DFT results

DFT-PBEsol run on ScZn (space group Fd-3m) finished: electronic density of states near the Fermi level (within about 0.2 eV) = 1.481 states/eV per atom, Fermi-surface average of vF = 1.955 10⁵ m/s, isotropically averaged Drude plasma energy = 3.316 eV, orientationally averaged ρλ figure of merit = 12.87 10⁻¹⁶ Ω m²
DFT-PBEsol run on cubic titanium(IV) carbide, +1.6% equibiaxial strain in (110) finished: V/N = 10.1 Å^3/atom; vs experimental value: unstrained TiC (Fm-3m): volume = 10.13 Å³/atom (diffraction)